Calculated properties

CaF2-type CoSi2; r2SCAN (remark: without LO-TO splitting); highest Γ-point phonon frequency: 351 cm^-1
YSc2GaN4 (P1); PET-OMat-S (machine-learned potential) (remark: without LO-TO splitting); highest Γ-point phonon frequency: 610 cm^-1
Ga4I7 (R-3m); PET-OMAD-S (machine-learned potential) (remark: without LO-TO splitting); highest Γ-point phonon frequency: 227 cm^-1
ordered Cd0.5Zn0.5SiO3 (R3); MACE-MPA-0 (machine-learned potential) (remark: without LO-TO splitting); highest Γ-point phonon frequency: 749 cm^-1
AlGa2As3 (P3m1), +2.4% biaxial strain in the (0001) plane; PBEsol (remark: without LO-TO splitting); highest Γ-point phonon frequency: 356 cm^-1
rutile WO2 (P42/mnm); PET-MAD-S 1.6 (machine-learned potential) (remark: without LO-TO splitting); highest Γ-point phonon frequency: 742 cm^-1
ZnAl2O4 spinel (Fd-3m); SevenNet-l3i5 (machine-learned potential) (remark: without LO-TO splitting); highest Γ-point phonon frequency: 747 cm^-1; vs measured: highest zone-centre phonon = 758 cm⁻¹ (single crystal, Raman)
NbZrBa2O6 (P4/mmm); SevenNet-0 (machine-learned potential) (remark: without LO-TO splitting); highest Γ-point phonon frequency: 594 cm^-1